Task: estimate the DFT-r2SCAN result for Ti6MnGe in #51.
Answer: formation energy -0.23 eV per atom

Q: What does GW (G0W0 from r²SCAN) give for C4P2F12 in #2?
A: The calculated band gap is 7.14 eV.

Q: What does DFT-r2SCAN give for SrCaCoN2 in #12?
A: The calculated band gap is 0.57 eV.

Task: estimate the DFT-r2SCAN result for NiAlGe2 in #166.
Answer: density 5.39 g/cm³, energy above competing phases 149 meV/atom, cohesive energy 4.19 eV/atom and states at Fermi level 0.51 per eV per atom

In experiments on TaN (phase not stated), the formation enthalpy is -242.62 kJ/mol (298 K).
Q: What does DFT-r2SCAN give for ε-TaN in #189?
A: The formation energy is -1.36 eV per atom.

Task: estimate the DFT-PBEsol result for the (110) surface of Re3Al in #223.
Answer: surface energy 2.46 J/m²

Task: estimate the r²SCAN+U result for Ca4TiO5 in #166.
Answer: volume 13.1 Å³ per atom

Task: estimate the DFT-PBEsol result for Mo9Ge in #11.
Answer: net magnetic moment 0.00 μB per atom

Task: estimate the PBEsol+DMFT at 600 K with a fixed double counting, paramagnetic result for Ti2Fe3P in P63/mmc (double counting: fixed, bands: pbesol, kelvin: 600).
Answer: paramagnet's gap by DMFT 0.0 eV, mass enhancement by DMFT 2.13, electronic heat capacity coefficient γ by DMFT, per formula unit 68.2 mJ/(mol K²), paramagnet's largest lasting local moment along one axis by DMFT 0.85 μB and largest instantaneous local moment along one axis by DMFT 1.93 μB

Q: What does DFT-r2SCAN give for Ca3WInAs5 in #8?
A: The density is 5.25 g/cm³, the energy above competing phases is 115 meV/atom, the cohesive energy is 3.86 eV/atom and the states at Fermi level is 0.13 per eV per atom.

Task: estimate the DFT-r2SCAN result for Na7In2IO10 in #12.
Answer: bulk modulus 76 GPa

Q: What does r²SCAN+D4 give for CdSb4S4 in #164?
A: The shear modulus is 16 GPa and the Young's modulus is 41 GPa.

Q: What does DFT-r2SCAN give for W2NiC2 in #25 (remark: the magnetic order is undecided)?
A: The net magnetic moment is 0.06 μB per atom.

Task: estimate the DFT-HSE06 result for MgFeMoO4 in Imm2.
Answer: net magnetic moment 0.00 μB per atom

Q: What does DFT-r2SCAN give for YNb3C3 in #12?
A: The formation energy is -0.60 eV per atom.

Task: estimate the r²SCAN+rVV10 result for GeTeSe4 in #11.
Answer: volume 27.9 Å³ per atom

Task: estimate the DFT-r2SCAN result for SrIn3 in #194 (no spin).
Answer: formation energy -0.43 eV per atom

Q: What does DFT-r2SCAN give for MnAu2Sn3 in #156?
A: The density is 9.23 g/cm³, the energy above competing phases is 18 meV/atom, the cohesive energy is 3.47 eV/atom and the states at Fermi level is 0.27 per eV per atom.

Task: estimate the DFT-r2SCAN result for Fe2SBr2 in #5.
Answer: density 4.56 g/cm³, energy above competing phases 26 meV/atom and cohesive energy 3.62 eV/atom

Task: estimate the r²SCAN+rVV10 result for RhOSe in #164.
Answer: calculated band gap 0.00 eV

Task: estimate the DFT-r2SCAN result for SrCa2BiN3 in #12.
Answer: largest atomic moment 0.24 μB, magnetisation 0.00 T, size of the spin polarisation at Fermi level 0.00 % and lead of parallel spins over the best other order -46 meV per magnetic atom

Task: estimate the vdW-DF-cx result for GeTeSe in #11.
Answer: volume 26.0 Å³ per atom

Q: What does DFT-r2SCAN give for LaMoGa in #59?
A: The volume is 24.0 Å³ per atom.

When CdTe (F-43m) is measured, the volume is 34.01 Å³/atom (diffraction).
Task: estimate the r²SCAN+rVV10 result for hexagonal CdTe.
Answer: volume 34.7 Å³ per atom

Q: What does PBEsol+DMFT at 600 K, paramagnetic give for CrTa17N9 in P1?
A: The mass enhancement by DMFT is 1.30, the electronic heat capacity coefficient γ by DMFT, per formula unit is 38.4 mJ/(mol K²), the instantaneous local moment by DMFT is 2.4 μB, the lasting local moment by DMFT is 1.24 μB and the paramagnet's gap by DMFT is 0.0 eV.

Q: What does DFT-r2SCAN give for FeB3 in #12 (remark: the magnetic order is undecided)?
A: The largest atomic moment is 2.16 μB, the magnetisation is 0.00 T and the size of the spin polarisation at Fermi level is 0.00 %.

Q: What does PBEsol-1/2 on Au 6s give for CsAu in #218 (shells: Au 6s)?
A: The excess of the least direct gap over the band gap in PBEsol-1/2 on Au 6s is 0.07 eV.

In experiments on BaMnO3 (P63/mmc), the volume is 13.03 Å³/atom (diffraction).
Q: What does r²SCAN+U give for BaMnO3 in Pm-3m?
A: The volume is 11.9 Å³ per atom.

Task: estimate the DFT-r2SCAN result for Co2PdTe2 in #139 (remark: the magnetic order is undecided).
Answer: largest atomic moment 1.74 μB, magnetisation 0.00 T, size of the spin polarisation at Fermi level 0.00 % and lead of parallel spins over the best other order -2 meV per magnetic atom

Q: What does DFT-r2SCAN give for Fe5Co3Al20 in Amm2?
A: The density is 4.29 g/cm³, the energy above competing phases is 2 meV/atom, the cohesive energy is 4.20 eV/atom and the states at Fermi level is 0.28 per eV per atom.

When PbO (P4/nmm) is measured, the cohesive energy is 3.4214 eV per atom (red, 0 K).
Q: What does AFQMC on cohesion (with the RPA's size correction) give for α-PbO?
A: The cohesive energy by AFQMC is 4.30 eV per atom and the share of the cohesive energy that comes from correlation is 55 %.

Task: estimate the DFT-r2SCAN result for Ba3ZrO5 in #12.
Answer: volume 18.0 Å³ per atom